DFT results

- SrSnZr2O6 [R3, no. 146]: PBEsol average volume per atom 15 Å³ per atom
- Zr3W2 [I4/mmm, no. 139], under uniaxial strain of -0.8% in the [001] direction: r2SCAN lattice parameter a 3.394 Å, lattice parameter c 17.14 Å, density ρ 10.79 g cm⁻³, avg. NN distance rNN 2.853 Å, shortest W–neighbor distance in the first coordination shell 2.827 Å, largest W–ligand distance in the first coordination shell 2.955 Å
- C6H18Cr2N12 [R-3], +1.6% uniaxial strain along [1-100]: r2SCAN0 net magnetization 0.2 μB per atom
- LaScPtFeZn4 [Amm2, no. 38]: SOGGA DOS near EF (about ±0.2 eV) 0.787 states/eV per atom, DOS spin polarization near EF -29.36 %, maximum spin magnetic moment on a single atom 2.103 Bohr magnetons
- Lu5BiTe4 [Immm, no. 71]: optB88-vdW (remark: doubtful: it includes the strain energy of another functional's geometry) E_form -1.0 eV per atom
- Na3Mn2BiO6 [C2, no. 5], +0.75% (001) biaxial strain: EV93 net magnetization 0.0 μB per atom
- plutonium diselenide [P4/nmm, no. 129], +1.5% (001) biaxial strain: LDA net magnetization 1.6 μB per atom
- Ag2ZnSnS2Te2 [P1, no. 1]: MACE-MPA-0 (machine-learned potential) bulk modulus 33 GPa
- TiRh4ZnCdAl [P4mm, no. 99], under uniaxial strain of +1% in the [001] direction: r2SCAN average lateral strain -0.355 %
- Ru3Cu2Co7 [P3m1, no. 156], at the lattice parameters of Ru3Al2Co7: PBEsol avg. NN distance rNN 2.457 Å, ⟨dNN⟩ (Cu site, 12-fold coordination) 2.552 Å
- As2Te5 [C2/m, no. 12], +2% (100) biaxial strain: r2SCAN+D3(BJ) largest Te–ligand distance in the first coordination shell 3.011 Å
- RaCd2P2 [P-3m1, no. 164]: r2SCAN mh* (harmonic average over directions) 0.190 m_e
- tetragonal bismuth(III) oxybromide: TASK mh* (harmonic average over directions) 1.095 m_e
- CaPd2GeSi [P4/nmm, no. 129]: HSE06 DOS near EF (about ±0.2 eV) 0.365 states/eV per atom
- cadmium indium oxide [R3m, no. 160]: SevenNet-0 (machine-learned potential) shear modulus (VRH average) 39.06 GPa, E_Hill 106.4 GPa, C11 191.3 GPa, C12 103.2 GPa, C13 94.84 GPa, C33 192.5 GPa
- Mg2ScWO6 [R3, no. 146], R3-type order, 25% pairs of dissimilar atoms: PBEsol DOS near EF (about ±0.4 eV) 0.606 states/eV per atom, energy measured from that of the R3 ordering with an unlike-pair fraction of 100% -0.988 meV atom⁻¹
- AlIn2N3 [Cmc2_1, no. 36]: PBEsol (remark: doubtful) direction-averaged optical dielectric constant 7.005, direction-averaged n(0) 2.647
- In4GaN5 [I-4, no. 82], +2.4% biaxial strain parallel to (001), zero out-of-plane strain: HSE06 theoretical band-gap energy 0.6 eV; vs observed: Ga0.2In0.8N (alloy, P63mc): band gap 0.98 eV (film, 10 K, photoluminescence)
- GeSiO4 [P-42_1m, no. 113], +1.6% (001) biaxial strain: AM05 mh* (harmonic average over directions) 1.330 m_e
- Fe3B [I-42m], -2.4% biaxial strain in the (100) plane: r2SCAN net magnetization 1.6 μB per atom
- In4NPAs2 [P3m1, no. 156]: PET-MAD-S 1.6 (machine-learned potential) bulk modulus 69 GPa
- Au2HgSnSSe3 [Cm, no. 8]: rev-vdW-DF2 (remark: doubtful: it includes the strain energy of another functional's geometry) E_form -0.1 eV per atom
- V3Cr3Sb2 [R32, no. 155], pressure: 10 GPa: PBEsol theoretical band-gap energy 0.0 eV
- Al5PAs3Sb [C222], C2 order with 40% unlike pairs: PBEsol longitudinal sound speed in the polycrystalline material 5.765 km/s, transverse sound velocity vt of the polycrystalline aggregate 3.232 km/s, θD from elastic constants 373.9 K